First-principles data

r2SCAN run on monoclinic SnSi2 (C2/m) finished: volume = 24.5 Å³ per atom
r2SCAN run on monoclinic In3GaN2As2 (Cm) finished: volume = 19.8 Å³ per atom
r2SCAN run on trigonal AgCaYF6 (P3) finished: volume = 12.6 Å³ per atom
PBEsol run on tetragonal RhPtAl2 (P4/mmm) finished: volume = 13.7 Å³ per atom
HSE06 run on rhombohedral Mo2O3 (R-3c) finished: volume = 10.2 Å³ per atom
PET-OMat-S (machine-learned potential) run on Mo, -1% uniaxial strain along [110] finished: volume = 15.7 Å³ per atom [observed: unstrained Mo (Im-3m): volume 15.59 Å³/atom (diffraction)]
PBEsol run on monoclinic VW2CN2 (C2), at 15 GPa finished: volume = 9.3 Å³ per atom
r2SCAN+rVV10 run on Pd3Ag3Sn2 (P-6m2) finished: volume = 16.9 Å³ per atom
HSE06 run on orthorhombic K2Al2Po3Te (Fmm2) finished: volume = 34.7 Å³ per atom
r2SCAN+SOC run on orthorhombic GaAl4PAs4 (Imm2), at 6 GPa finished: volume = 20.9 Å³ per atom
PET-MAD-S 1.6 (machine-learned potential) run on monoclinic In3GaTeS3 (Pm), +1.5% biaxial strain in the (001) plane finished: volume = 26.6 Å³ per atom
SevenNet-0+D3(BJ) (machine-learned potential) run on trigonal BiSI (P3m1) finished: volume = 31.3 Å³ per atom [observed: BiSI (Pnma): volume 29.62 Å³/atom (diffraction)]
AM05 run on rock-salt SrO (Fm-3m), at 12 GPa finished: volume = 15.2 Å³ per atom [observed: SrO (Fm-3m) at ambient pressure: volume 17.19 Å³/atom (298 K, diffraction)]
OFR2 run on tetragonal HfCdZn (P4/nmm) finished: volume = 18.5 Å³ per atom
SevenNet-l3i5 (machine-learned potential) run on rhombohedral SrMg2Rh (R3m) finished: volume = 26.7 Å³ per atom
PBEsol run on rhombohedral ordered Sn0.5Si0.125Ge0.375 (R3m) finished: volume = 28.2 Å³ per atom
r2SCAN+D3(BJ) run on monoclinic ScBrI2 (C2/m) finished: volume = 35.2 Å³ per atom
AM05 run on orthorhombic MoPt (Pmma), -0.8% biaxial strain in the (010) plane finished: volume = 14.6 Å³ per atom
PBEsol run on cubic MnTl12 (Im-3) finished: volume = 27.5 Å³ per atom
LDA run on hexagonal CsZnP (P63/mmc) finished: volume = 26.7 Å³ per atom
r2SCAN+rVV10 run on Y2MnFe3Al4C2 (Fmmm) finished: volume = 13.6 Å³ per atom
r2SCAN run on monoclinic Hg2Ge2Bi3As (C2) finished: volume = 31.7 Å³ per atom
MS0 run on orthorhombic HgMg3SeTe3 (Amm2) finished: volume = 32.0 Å³ per atom
HISS run on Ag4SrP2 (R-3m) finished: volume = 19.9 Å³ per atom